At the SCAN level, Sb substituting for Pd in potassium tetrachloropalladate (P4/mmm) (1 in 4) shows a net spin moment of the cell of 1 μB and a largest spin moment on one atom of 0.324 μB.
At the DFT (r2SCAN) level, Si7P (R-3m) (far pair) (remark: doubtful: it includes the strain energy of another functional's geometry) shows an interaction energy of the pair (negative for attraction) of 0.041 eV.
According to HSE06@PBE, Sr2H2ClBr (P4mm) has a calculated widest gap near the Fermi level of 5.035 eV and a calculated gap between filled and empty levels of 5.035 eV.
At the optB88-vdW level, Sn substituting for In in CuAu-ordered InAlAs2 (P-4m2) (12.5% Sn) shows a calculated widest gap near the Fermi level of 0.256 eV and a calculated gap between filled and empty levels of 0.000 eV.
According to DFT (PBEsol), a (010)-oriented surface of cotunnite-type barium hydride (10.3 Å film) has a surface energy of 0.5 J/m².
According to r2SCAN+rVV10, Au substituting for Rh in Rh-Co compound RhCo (R-3m) (1 in 16) (remark: doubtful) has a net spin moment of the cell of 42.28 μB.
According to DFT (PBE), niobium digermanide (I4/mmm) has a volume of 17 Å³ per atom.
According to DFT (PBEsol), CrMoO6 (P21/m) (remark: doubtful: it includes the strain energy of another functional's geometry) has a formation energy of -1.7 eV per atom.
According to AM05, KTO (Pm-3m) has a calculated widest gap near the Fermi level of 2.112 eV and a calculated gap between filled and empty levels of 2.112 eV. Experimentally, it has a band gap of 3.6 eV (powder, diffuse reflectance absorption spectroscopy).
At the DFT (PBE) level, the vanadium niobium nitride VNbN2 (P3m1) shows a volume of 12 Å³ per atom.
According to DFT (PBEsol), the cobalt copper silicide CoCuSi2 (Pmn2_1) has a volume of 12 Å³ per atom.
At the PET-OMat-S (machine-learned potential) level, a (010)-oriented surface of PtNiGeSi (Pmc2_1) (17.7 Å film) shows a surface energy of 1.5 J/m².
According to HSE06@PBE, N substituting for O (site 1 of 3) in tantala (Cmmm) (1 in 20) has a calculated gap between filled and empty levels of 2.101 eV, a net spin moment of the cell of 1 μB and a largest spin moment on one atom of 0.265 μB.
At the BLYP level, the (001) surface of rock-salt HfN (Fm-3m) (9.0 Å film) shows a work function of 1.5 eV. In the lab, HfN (Fm-3m) shows a work function of 3.7 eV.
According to revPBE+D3(BJ), a neutral In vacancy in delafossite CuInO2 (R-3m) (28-atom cell) has a net spin moment of the cell of 3.002 μB and a largest spin moment on one atom of 0.256 μB.
At the DFT (PBEsol) level, tantalum tetratelluride (P4/mcc) (remark: doubtful: it includes the strain energy of another functional's geometry) shows a formation energy of -0.3 eV per atom.